Computed values

## MnFe2Co in Cmmm, ε_biax = +4.5% in the (100) plane, all other strains zero
DFT-PBEsol results
mean distance to the nearest neighbour: 2.483 Å
shortest distance from Fe to its first shell of neighbours: 2.483 Å
longest distance from Fe to its first shell of neighbours: 2.492 Å

## rutile-type manganese(II) fluoride, (001) in-plane biaxial strain of +2.4%
HSE03 results
remark: not the ground state
calculated band gap: 3.6 eV
observed: unstrained MnF2 (rutile, P42/mnm): band gap = 9.0 eV

## RhNiAl2 in P4/mmm, -3.6% biaxial strain in the (001) plane
DFT-r2SCAN results
calculated band gap: 0.0 eV

## titanium(III) oxide (Ti2O3) in R-3m, under 6 GPa
GLLB-SC results
calculated band gap: 1.6 eV
observed: Ti2O3 (corundum, R-3c) at ambient pressure: band gap = 0.1 eV (approximate, low-temperature insulating phase)

## GeSi5C6 in P3m1, at the lattice parameters of SnSi5C6
SCAN results
mean electron effective mass: 0.45 electron masses

## CaRu2Ge2 in I4/mmm
DFT-PBE results
volume: 18 Å³ per atom

## Ruddlesden-Popper strontium orthotitanate
DFT-PBEsol results
volume: 13 Å³ per atom
observed: volume = 13.58 Å³/atom (diffraction)

## TiW2 in Fmmm
DFT-r2SCAN results
volume: 16 Å³ per atom

## GeScGaSe4 in I-4m2
TPSS results
density of states within about 0.2 eV of the Fermi level: 0.257 states/eV per atom

## Zr3Cu2Zn in Fd-3m, at 6 GPa
DFT-PBEsol results
lattice constant a: 11.57 Å
density: 7.998 g/cm³
mean distance to the nearest neighbour: 2.641 Å
shortest distance from Zr to its first shell of neighbours: 2.798 Å
longest distance from Zr to its first shell of neighbours: 3.214 Å
change in volume: -4.150 %

## Na2Be2O3 in P21/c, +1.12% shear strain between [001] and [010]
HSE06@PBE results
calculated band gap: 6.2 eV

## Ge4S2SeTe in Pm, +1% biaxial strain in the (001) plane
rev-vdW-DF2 results
longest distance from S to its first shell of neighbours: 2.517 Å
strain normal to the (001) plane: -0.596 %

## magnesium zirconate (MgZrO3) in I4/mcm
DFT-PBEsol results
mean electron effective mass: 0.33 electron masses

## copper cobalt tin sulfide (Cu2CoSnS4) in C2
DFT-PBE results
volume: 20 Å³ per atom
observed: Cu2CoSnS4 (I-42m): volume = 19.63 Å³/atom (diffraction)

## Hf3Ti2Ga3 in P63/mcm, -1.2% biaxial strain in the (0001) plane
PET-OMAD-S (machine-learned potential) results
volume: 17 Å³ per atom

## Ta3Mo5 in Pmmm
DFT-r2SCAN results
density of states within about 0.2 eV of the Fermi level: 0.537 states/eV per atom